Measurements on Te (P3121) find an electron mass of 0.08 m_e. Calculations on Te (space group C2/c) with rev-vdW-DF2 (remark: doubtful: the gap is so narrow that the bands may be inverted) yield an electron effective mass of 0.34 m_e.

With revTPSS, we obtain for SrPb2Se3 (space group Immm) an electron effective mass of 0.22 m_e.

Calculations on ZnBiAsO5 (space group P-1) with DFT (r2SCAN) yield an electron effective mass of 0.99 m_e.

Calculations on FeNb2S6 (space group Cm) (uniaxial strain ε = +0.8% along [010]) with r²SCAN+rVV10 (remark: doubtful) yield an electron effective mass of 0.53 m_e.

With DFT (PBEsol), we obtain for La3YLu2O9 (space group P3m1) an electron effective mass of 1.95 m_e.

With BEEF-vdW, we obtain for PdPbCl6 (space group R-3m) (remark: doubtful: it relaxed to a cell whose proportions differ from the given one's by over 8%) an electron effective mass of 0.43 m_e.

When InGaP2 (alloy, F-43m) is measured, the electron mass is 0.092 m_e (film, optically detected cyclotron resonance). With DFT-LDA, we obtain for CuAu-ordered InGaP2 (+2.4% isotropic strain within the (001) plane) an electron effective mass of 0.06 m_e.

With HLE17, we obtain for KAlSe2 (space group I4/mcm) (+1.2% isotropic strain within the (001) plane) an electron effective mass of 0.30 m_e.

Calculations on BaPbCl4 (space group P4/mmm) with GAM yield an electron effective mass of 0.48 m_e.

With r²SCAN+D3(BJ), we obtain for MgGeN2 (space group R-3m) an electron effective mass of 0.41 m_e.

Calculations on Bi2Sb2STe5 (space group R3m) (uniaxial strain ε = -1% along [11-20]) with r²SCAN+D3(BJ) yield an electron effective mass of 0.25 m_e.

With DFT (r2SCAN), we obtain for MgBeCd2Te4 (space group P3m1) (in the MgBeZn2Te4 lattice) (remark: doubtful) an electron effective mass of 0.18 m_e.